DFT results

Calculations on trigonal Rb6OSe2 in No. 164 with r²SCAN (remark: doubtful) yield a directional harmonic mean hole mass ⟨1/mh*⟩⁻¹ of 2.313 m0.
Calculations on orthorhombic NiCo3Ta2Si4 in No. 21 with GGA-PBEsol yield a bulk modulus K of 228 GPa.
With MACE-MPA-0 (machine-learned potential), we obtain for orthorhombic GaInNAs in No. 25 (remark: doubtful: it relaxed to a cell whose proportions differ from the given one's by over 8%) a formation energy from the elements of -0.03 eV atom⁻¹.
Calculations on SiSe2 in Fd-3m with GGA-PBEsol yield an average volume per atom of 49.8 Å^3/atom. Measurements on SiSe2 (Ibam) find a volume of 28.28 Å³/atom (diffraction).
Calculations on monoclinic HfCs2F4Br2 in No. 12 with DFT-LDA yield a calculated lowest direct bandgap of 4.744 eV.
Calculations on 6H-ZnS ([11-20] axis strained uniaxially by +1.5%) with HSE yield a cell parameter a of 3.828 Å, a lattice constant c of 18.73 Å, a crystal density of 4.042 g cm⁻³, a mean NN distance of 2.347 Å, a distance from sulfur to the closest atom in its first coordination shell of 2.347 Å and a maximum first-shell bond length around sulfur of 2.356 Å. When unstrained ZnS (6H, P63mc) is measured, a = 3.82, c = 18.72 Å and the density is 4.099 g/cm³.
Calculations on tetragonal TaHf8 in No. 139 with GGA-PBEsol yield an average volume per atom of 21.0 Å^3/atom.
Calculations on Co2AlInO8 in P-1 (spins ferromagnetic) with GGA-PBEsol yield a formation energy from the elements of -1.34 eV atom⁻¹.
Calculations on Cd3Hg2ZnTe6 in P3m1 (+2.4% biaxial strain in the (0001) plane, other dimensions held) with HSE yield a calculated lowest direct bandgap of 0.649 eV and an average in-plane normal stress (+ tensile, − compressive) of 2.025 GPa.
Calculations on monoclinic C3BrN in No. 11 (at a pressure of 4 GPa) with PBEsol+D3 yield an average electron effective mass of 0.73 m0.
With MS-PBEl, we obtain for Hf2CoAl4 in Cm (remark: doubtful: it includes the strain energy of another functional's geometry) a formation energy from the elements of -0.27 eV atom⁻¹.
With BEEF-vdW, we obtain for rhombohedral Zn6PbS7 in No. 160 a calculated E_gap of 0.53 eV.
With r2SCAN+SOC, we obtain for monoclinic Ag2CoLa4 in No. 12 (at a pressure of 6 GPa) a DOS within ~0.2 eV of EF of 0.867 states/eV per atom.
Calculations on rhombohedral Hg4MgS2Se3 in No. 160 (ε_biax = -2.25% in the (0001) plane, all other strains zero) with HSE yield a calculated E_gap of 0.40 eV.
With GGA-PBEsol, we obtain for orthorhombic PdCo in No. 51 (ε_biax = +3% in the (001) plane, all other strains zero) a net magnetization of 1.14 Bohr magnetons per atom. As measured, unstrained PdCo (alloy, Fm-3m) has a saturation moment per atom of 1.165 μB (magnetic induction).
Calculations on tetragonal Fe4W in No. 87 with rev-vdW-DF2 (remark: doubtful) yield a DOS within ~0.2 eV of EF of 1.507 states/eV per atom.